Q: What does GGA-PBEsol give for ThGeO4 [No. 141] (under uniaxial strain of -3% in the [100] direction)?
A: The lowest optical phonon at the zone centre (negative if imaginary) is 75.45 cm⁻¹, the mean electronic relative permittivity is 4.054 and the long-wavelength refractive index (mean over directions) is 2.014.
In the lab, unstrained ThGeO4 (I41/amd) shows a refractive index of 1.954 (at 589 nm, along c, polarizing microscope).

Q: What does GGA-PBE give for B2 PtAl [No. 221] (remark: without LO-TO splitting)?
A: The highest zone-center phonon is 210 cm-1.

Task: estimate the MACE-MPA-0 (machine-learned potential) result for Ba2SrTi2SnO9 [Cmmm].
Answer: volume 13 Å³/atom

Q: What does HSE06@PBE give for Rb2PbCdCl6 [No. 123] (external pressure of 3 GPa)?
A: The calculated band gap is 1.5 eV.

Task: estimate the r²SCAN+rVV10 result for Ta2Mo2SeTe7 [No. 6].
Answer: density of states within about 0.4 eV of the Fermi level 0.420 states/eV per atom

Q: What does PET-OMAD-S (machine-learned potential) give for InNaO [No. 123] (biaxial ε_∥ = -1%, (001) plane)?
A: The energy relative to the unstrained cell is 1.123 meV/atom and the mean in-plane stress, positive in tension is -1.080 GPa.

Q: What does PBE+D3 give for SiSe2 [Ibam] (-1.2% uniaxial strain along [001])?
A: The hole mass (harmonic mean over directions) is 1.420 m_e, the energy relative to the unstrained cell is 1.106 meV/atom and the uniaxial stress, positive in tension is -1.009 GPa.

Task: estimate the r²SCAN result for FeIrPt2 [Fm-3m] (remark: doubtful: it includes the strain energy of another functional's geometry).
Answer: formation energy 0.1 eV/atom

Task: estimate the rev-vdW-DF2 result for InI [Cmcm] (+1.6% uniaxial strain along [010], other dimensions held).
Answer: electron effective mass 0.23 m_e

Q: What does SevenNet-l3i5 (machine-learned potential) give for tetragonal SiS2 (under uniaxial strain of -3% in the [100] direction)?
A: The lowest optical phonon at the zone centre (negative if imaginary) is 101.8 cm⁻¹.

Q: What does HSE06@PBE give for Mg2GeSnN4 [No. 7]?
A: The calculated band gap is 2.8 eV.

Task: estimate the r²SCAN result for Ti4IrCu3 [No. 123].
Answer: density of states within about 0.2 eV of the Fermi level 1.118 states/eV per atom

Q: What does PBE+D3(BJ) give for ordered WS0.75Se1.25 [No. 6] (under +1.2% shear between [010] and [001])?
A: The calculated band gap is 0.8 eV.

Task: estimate the r²SCAN result for delafossite-type CuTaN2.
Answer: lattice constant a 3.143 Å, lattice constant c 17.43 Å, density 9.105 g/cm³, mean distance to the nearest neighbour 1.912 Å, shortest distance from Cu to its first shell of neighbours 1.850 Å and longest distance from Cu to its first shell of neighbours 1.850 Å
In the lab, it shows a = 3.136, c = 17.438 Å (powder).

Q: What does MACE-MPA-0 (machine-learned potential) give for ordered In0.5Ga0.5N [No. 187]?
A: The volume is 14 Å³/atom.

Task: estimate the LDA result for B2 RuAl [No. 221] (biaxial ε_∥ = -1%, (001) plane).
Answer: density of states within about 0.2 eV of the Fermi level 0.778 states/eV per atom and mean Fermi velocity 5.640 10⁵ m/s

Q: What does GGA-PBE give for Tl3NbSe4 [No. 217] (in the unit cell of Tl3VSe4) (remark: without LO-TO splitting)?
A: The highest zone-center phonon is 306 cm-1.

Q: What does GGA-PBEsol give for LaMoP3 [No. 40]?
A: The lattice constant a is 4.255 Å, the lattice constant b is 15.01 Å, the lattice constant c is 7.296 Å, the density is 4.672 g/cm³, the mean distance to the nearest neighbour is 2.443 Å and the shortest distance from P to its first shell of neighbours is 2.319 Å.

Task: estimate the CHGNet 0.3.0 (machine-learned potential) result for Mg2CdZn5Se8 [No. 160] (biaxial ε_∥ = -1%, (0001) plane).
Answer: volume 25 Å³/atom

Task: estimate the PBEsol+U result for CrF2 [No. 14] (+2.4% biaxial (100) strain at constant perpendicular cell length).
Answer: magnetic moment 1.3 μB/atom

Q: What does GGA-PBEsol give for MnFeNi6 [No. 225]?
A: The magnetic moment is 1.2 μB/atom.

Q: What does EAM (force field) give for Ti3Mo2Cu5 [No. 156] (external pressure of 5 GPa)?
A: The volume is 14 Å³/atom.

Q: What does r²SCAN give for Ga3As2Sb [No. 119]?
A: The density is 5.383 g/cm³, the mean distance to the nearest neighbour is 2.503 Å, the lattice constant a is 4.130 Å, the lattice constant c is 17.39 Å and the mean distance from the Ga site to its 4 nearest neighbours is 2.524 Å.

Q: What does WC give for AuInO2 [R-3m] (-3% uniaxial strain along [11-20])?
A: The density of states within about 0.2 eV of the Fermi level is 0.148 states/eV per atom.